When Sr10PbBi4HfO24 (P-1) is calculated with DD-r2SCANH with spin-orbit coupling, the calculated band gap is 3.07 eV. We ran r2SCAN meta-GGA on VCoP (Pnma, no. 62) and found that its calculated band gap is 0.00 eV. We ran r2SCAN meta-GGA on Ca2BN2H (Pnma) and found that its calculated band gap is 3.04 eV. When Li₂BeS₂ (Ibam, no. 72) is calculated with HSE06 hybrid DFT, the calculated band gap is 5.03 eV. We ran r2SCAN meta-GGA on Li₆Zn₃Ga₂WS₁₂ (P222, no. 16) and found that its calculated band gap is 0.56 eV. When Tl₂Pd₃S₄ (Fmmm, no. 69) is calculated with r2SCAN meta-GGA, the calculated band gap is 0.68 eV. When GaAl₃O₆ (Pna2₁, no. 33) is calculated with HSE06 hybrid DFT, the calculated band gap is 5.93 eV. Measurements on GaAl3O6 (alloy, R-3c) find a band gap of 7.88 eV (film, XPS energy-loss onset). When Pb₂MgSe₃ (P2₁/m, no. 11) is calculated with HSE06 hybrid DFT, the calculated band gap is 1.08 eV. When monoclinic GaTe (C2/m) is calculated with DD-r2SCANH with spin-orbit coupling, the calculated band gap is 1.79 eV. As measured, it has a band gap of 1.7 eV (monoclinic). When Zn₁₆Hf₁₅WO₄₈ (R3, no. 146) is calculated with HSE06 hybrid DFT, the calculated band gap is 1.84 eV. When Ba₂MgH₆ (R3̄m, no. 166) is calculated with HSE06 hybrid DFT, the calculated band gap is 3.90 eV. When TaNbSi4 (P6222) is calculated with r2SCAN+rVV10, the calculated band gap is 0.00 eV.